Formula  Symmetry  Case  Theory  Remark  Result  experiment
CoCu2Al  P4mm, tetragonal  -  PET-OMat-S (machine-learned potential)  -  G_H 45.22 GPa; VRH Young's modulus 123.3 GPa; elastic stiffness constant C11 164.2 GPa; elastic stiffness constant C12 155.1 GPa; elastic stiffness constant C13 131.0 GPa; elastic stiffness constant C33 191.9 GPa  -
ordered W0.25Mo0.75S1.5Se0.5  Cm, monoclinic  under 6 GPa  r2SCAN+rVV10  -  hole effective mass m_h* harmonically averaged over directions 0.612 m0  -
TaMo  Cmmm  -  LDA  -  density of states within about 0.2 eV of the Fermi energy 0.629 states/eV per atom; mean carrier speed at the Fermi energy 7.350 10⁵ m/s  -
rhodochrosite (MnCO3)  R-3c  -  LAK  doubtful  hole effective mass m_h* harmonically averaged over directions 3.899 m0  -
PbHfO3  Pbam  +1% uniaxial strain along [010]  HSE06@PBE  -  calculated energy gap 3.71 eV  unstrained PbHfO3 (perovskite, Pbam): band gap 3.4 eV (optical measurement)
YInN2  P4/mmm  -  LDA  -  V/N 13.4 Å3/atom  -
Ge2PdNiSi4  Pm, monoclinic  -  GGA-PBE  -  V/N 16.9 Å3/atom  -
RuMo  Cmmm  -  r²SCAN  -  density 11.11 g/cc; unit cell dimension c 12.15 Å; mean bond length between the Ru site and its 8 nearest neighbours 2.679 Å  -
ordered Mg0.6Zn0.4O  R-3m, rhombohedral  under 8 GPa  GGA-PBE  -  relative volume change -4.560 %  -
2H-tungsten diselenide  -  (0001) biaxial strain, ε = +3.6%  LDA  -  V/N 20.6 Å3/atom  unstrained WSe2 (P63/mmc): volume 20.26 Å³/atom (diffraction)
vanadium nitride  P63mc, hexagonal  -  PET-OMat-S (machine-learned potential)  -  V/N 10.9 Å3/atom  VN (Fm-3m): volume 8.82 Å³/atom (293 K, diffraction)
CdZnW2O8  P2  +3% uniaxial strain along [010]  GGA-PBEsol  -  a-axis lattice constant 4.795 Å; b lattice parameter 6.018 Å; unit cell dimension c 4.965 Å; density 7.806 g/cc; mean nearest-neighbour (NN) spacing 1.893 Å; shortest Cd nearest-neighbour distance 2.194 Å  -
ScNbAs2  P-6m2, hexagonal  -  GGA-PBE  -  calculated energy gap 0.00 eV  -
Mg2CuGeO4  Cm, monoclinic  -  LDA  -  density of states within about 0.2 eV of the Fermi energy 0.338 states/eV per atom  -
wurtzite indium nitride  P63mc, hexagonal  (0001) biaxial strain, ε = -0.75%  LAK  -  V/N 16.1 Å3/atom  unstrained InN (P63mc): volume 15.39 Å³/atom (diffraction)
AuC6  P6/mmm  -  GGA-PBEsol  -  a-axis lattice constant 4.253 Å; unit cell dimension c 5.483 Å; density 5.201 g/cc; mean nearest-neighbour (NN) spacing 1.653 Å  -
scandium niobate  Cmmm, orthorhombic  constrained to the YNbO4 lattice  mBJ  -  hole effective mass m_h* harmonically averaged over directions 2.834 m0  -
Hf6VSiC4  P-6m2  on the lattice of Ti6VSiC4  rSCAN  -  density of states within about 0.4 eV of the Fermi energy 0.379 states/eV per atom; spin polarization near the Fermi level 18.11 %; maximum site-projected spin moment 1.257 Bohr magnetons  -
ordered Hg0.5Zn0.5S  Cm, monoclinic  [010] axis strained uniaxially by -1.5%  r²SCAN  -  V/N 22.5 Å3/atom  -
ordered Ta0.5Nb0.5C  P-6, hexagonal  -  r²SCAN  -  V/N 12.2 Å3/atom  -
Hf2GeSiO8  I-4  -  LDA  -  electron effective mass 1.21 m0  -
Au4CuIn2Sn  Pmm2, orthorhombic  under 8 GPa  r²SCAN  -  V/N 18.5 Å3/atom  -
Al3InP4  P-43m  +1% biaxial strain in the (001) plane, other dimensions held  HSE06@PBE  -  calculated energy gap 2.37 eV  -
Nb3VCN3  Pmm2  -  r²SCAN  -  density of states within about 0.2 eV of the Fermi energy 0.532 states/eV per atom  -
CaF2-type cobalt disilicide  -  (111) biaxial strain, ε = -0.5%  r²SCAN  -  wavenumber of the lowest-lying optical phonon at the Brillouin zone centre (negative if imaginary) 341.3 cm^-1  -
ordered Mg0.2Cd0.8Se  I-4m2, tetragonal  [110] axis strained uniaxially by -1%  PET-OMAD-S (machine-learned potential)  -  V/N 27.7 Å3/atom  -
BTO  Amm2, orthorhombic  (010) biaxial strain, ε = +2%  GGA-PBEsol  -  a-axis lattice constant 4.041 Å; b lattice parameter 5.639 Å; unit cell dimension c 5.819 Å; density 5.841 g/cc; mean nearest-neighbour (NN) spacing 2.077 Å; shortest O nearest-neighbour distance 1.850 Å  BaTiO3 (Amm2): a = 3.99, b = 5.669, c = 5.682 Å (diffraction, on the paper's own axes); unstrained BaTiO3 (perovskite, P4mm): density 6.02 g/cm³
MgGeBr5Cl  -  2D sheet  HSE06@PBE  doubtful  conduction band minimum below the vacuum level 5.13 eV  -
Nb2Ti3N5  I4/mmm, tetragonal  [100] axis strained uniaxially by +2%  LDA  -  density of states within about 0.2 eV of the Fermi energy 0.434 states/eV per atom; E_strain 5.284 meV/atom; σ_uniaxial (tensile > 0) 8.506 GPa  -
Cs2PtC2  P-3m1  -  r2SCAN+rVV10  -  V/N 28.6 Å3/atom  volume 28.71 Å³/atom (diffraction)
Ta5N6  P63/mcm, hexagonal  biaxially strained by +4.5% in the (10-10) plane, cell otherwise fixed  GGA-PBEsol  -  mean nearest-neighbour (NN) spacing 2.178 Å; shortest N nearest-neighbour distance 2.162 Å; largest N–ligand distance in the first coordination shell 2.276 Å  -
D023 MnPd3  -  FM ordering  GGA-PBE  -  magnetic moment 1.17 μB/atom  -